DFT results

r2SCAN+rVV10 gives LaAl3Ge3 in R-3, no. 148 a formation energy of -0.4 eV/atom.

r²SCAN gives Ni6InTe2 in I4mm a formation energy of -0.1 eV/atom.

r2SCAN+U gives SnMo5O8 in P21/c a formation energy of -1.6 eV/atom.

HSE gives barium bromate in Fdd2, no. 43 a formation energy of -0.6 eV/atom. Experimentally, Ba(BrO3)2 (C2/c) has a formation enthalpy of -752.7 kJ/mol (compiled standard thermochemical table).

r2SCAN+U predicts that MgFeP4O12 in C2/c, no. 15 has a formation energy of -2.5 eV/atom.

r²SCAN predicts that Zr3Cu4Si6 in I4/mmm, no. 139 has a formation energy of -0.5 eV/atom.

r²SCAN gives Ti3Sb in Pm-3n a formation energy of -0.4 eV/atom.

HSE gives Ba16Cu32O31Se in Imm2, no. 44 a formation energy of -1.4 eV/atom.